DFT results

Within DFT (r2SCAN), AlHgAg₂Sc₄ (R-3m, rhombohedral) is found to have a D(E) averaged from about 0.2 eV below to about 0.2 eV above E_F of 0.706 states/eV per atom, a G_VRH of 33.93 GPa, a Hill-averaged Young's modulus of 90.09 GPa, a single-crystal elastic constant C11 of 149.9 GPa, a single-crystal elastic constant C12 of 63.19 GPa and a single-crystal elastic constant C13 of 48.83 GPa. Within PET-OMAD-S (machine-learned potential), BaPb2O3 (C2/c) (at 2 GPa) is found to have an average volume per atom of 20.3 Å³/atom. CeAsSb (P4/nmm, tetragonal) was studied in DFT (r2SCAN), where its formation energy equals -1.08 eV atom⁻¹. PtNa₂C₆N₆ (P-31m, trigonal) ((0001) in-plane biaxial strain of +0.5%) was studied in hybrid DFT (HSE06), where its lattice parameter along the a axis equals 6.725 Å, its c equals 6.695 Å, its density equals 2.515 g/cc, its average nearest-neighbor distance equals 1.399 Å, its shortest C–neighbor distance in the first coordination shell equals 1.155 Å and its maximum distance from C to its first-shell neighbors equals 1.155 Å. Within r2SCAN+D3(BJ), C₇H₈N₄Te (P2₁, monoclinic) ((010) in-plane biaxial strain of -1%) is found to have an average volume per atom of 10.9 Å³/atom. C₁₇H₁₃F₃O₅S (P-1, triclinic) was studied in rVV10, where its calculated lowest direct band-gap energy E_dir equals 1.716 eV. Ru₄YSi₆ (I-42m, tetragonal) was studied in AM05, where its D(E) averaged from about 0.4 eV below to about 0.4 eV above E_F equals 0.377 states/eV per atom. Within DFT (PBEsol), In₃Cr₄Hf (P4/mmm, tetragonal) is found to have a D(E) averaged from about 0.2 eV below to about 0.2 eV above E_F of 0.691 states/eV per atom, a DOS spin polarization near E_F of -50.88 %, a G_VRH of 54.31 GPa, a Hill-averaged Young's modulus of 140.0 GPa, a single-crystal elastic constant C11 of 143.6 GPa and a single-crystal elastic constant C12 of 100.3 GPa. Ni₃Ga (R-3m, rhombohedral) was studied in DFT (r2SCAN), where its D(E) averaged from about 0.4 eV below to about 0.4 eV above E_F equals 0.733 states/eV per atom, its DOS spin polarization near E_F equals -43.01 % and its largest local magnetic moment (spin contribution) equals 0.309 Bohr magnetons. Within hybrid DFT (HSE06), CdZn2Te3 (P3m1) is found to have an average volume per atom of 31.1 Å³/atom. Within DFT (r2SCAN), BaCuTe2 (P4/nmm) (-0.5% biaxial strain in the (001) plane) is found to have an ε_zz (z normal to the (001) plane) of 0.285 %. Within OFR2, Pd₂FeMn₃ (P4/mmm, tetragonal) is found to have a net magnetic moment μ of 1.92 μB per atom. Within AM05, LuNi3Si2 (P6/mmm) is found to have a D(E) averaged from about 0.2 eV below to about 0.2 eV above E_F of 0.665 states/eV per atom. Al₆CuNi₃ (P3m1, trigonal) was studied in DFT (r2SCAN), where its average volume per atom equals 13.7 Å³/atom. ordered Sr₀.₂₅Ca₀.₇₅Cu (P3m1, trigonal) (-2% strain applied along the [1-100] axis) was studied in hybrid DFT (HSE06), where its calculated E_gap equals 0.00 eV. Mg₆Te₅Se (C2/m, monoclinic) was studied in vdW-DF2 (remark: doubtful), where its effective mass of electrons equals 0.21 m₀. sphalerite-type CdSe was studied in DFT-LDA, where its K_0 equals 58 GPa. Experimentally, CdSe (wurtzite, P63mc) has a bulk modulus of 53 GPa. ZnAl₃Au₂ (Pn-3m, cubic) was studied in DFT (PBEsol), where its average volume per atom equals 18.0 Å³/atom. MgGeO₂ (I4mm, tetragonal) was studied in rev-vdW-DF2, where its average volume per atom equals 15.0 Å³/atom. PtZn₂O₄ (Cmmm, orthorhombic) was studied in DFT (PBEsol), where its formation energy equals -1.05 eV atom⁻¹. ScV2 (P6/mmm) (+1% biaxial strain in the (0001) plane) was studied in DFT (r2SCAN), where its ε_zz (z normal to the (0001) plane) equals -0.703 %. SnGe₂SSe₅ (Cm, monoclinic) ((001) in-plane biaxial strain of +2.4%) was studied in PET-OMat-S+D3(BJ) (machine-learned potential) (remark: doubtful: it relaxed to a cell whose proportions differ from the given one's by over 8%), where its average volume per atom equals 23.0 Å³/atom. Within revTPSS, GaSc₃Ba₂O₈ (P3, trigonal) (remark: doubtful: it includes the strain energy of another functional's geometry) is found to have a formation energy of -2.87 eV atom⁻¹. ordered Mg₀.₄Cd₀.₆S (I-4m2, tetragonal) was studied in hybrid DFT (HSE06), where its calculated lowest direct band-gap energy E_dir equals 2.871 eV, its G_VRH equals 19.58 GPa, its Hill-averaged Young's modulus equals 52.91 GPa, its single-crystal elastic constant C11 equals 92.36 GPa, its single-crystal elastic constant C12 equals 34.73 GPa and its single-crystal elastic constant C13 equals 51.85 GPa. Within r2SCAN+D3(BJ), C₈H₉ClN₂O₃ (P-1, triclinic) is found to have a formation energy of -0.40 eV atom⁻¹. GeSi₁₁ (P31m, trigonal) was studied in GFN1-xTB (tight binding) (remark: without LO-TO splitting), where its ω_max(Γ) equals 442 1/cm. Within DFT (r2SCAN), CoRu2Pd3 (R32) (remark: doubtful: it includes the strain energy of another functional's geometry) is found to have a formation energy of 0.22 eV atom⁻¹. Within DFT (PBEsol), ReAgF6 (R-3) is found to have an average volume per atom of 15.4 Å³/atom. Within HLE17, rutile VO₂ is found to have a D(E) averaged from about 0.2 eV below to about 0.2 eV above E_F of 0.437 states/eV per atom, a DOS spin polarization near E_F of 100 % and a largest local magnetic moment (spin contribution) of 1.297 Bohr magnetons. Ti₂MgSrN₄ (P4mm, tetragonal) was studied in WC, where its calculated lowest direct band-gap energy E_dir equals 0.752 eV. Within PET-OMat-S (machine-learned potential), AlFe₂Se₂ (I4/mmm, tetragonal) is found to have a G_VRH of 15.89 GPa, a Hill-averaged Young's modulus of 42.59 GPa, a single-crystal elastic constant C11 of 75.27 GPa, a single-crystal elastic constant C12 of 45.23 GPa, a single-crystal elastic constant C13 of 23.66 GPa and a single-crystal elastic constant C33 of 68.03 GPa. Within hybrid DFT (HSE06), 2H delafossite AlAgO₂ (under +4.5% shear between [0001] and [11-20]) is found to have an average nearest-neighbor distance of 1.966 Å, a shortest O–neighbor distance in the first coordination shell of 1.920 Å and a maximum distance from O to its first-shell neighbors of 2.103 Å.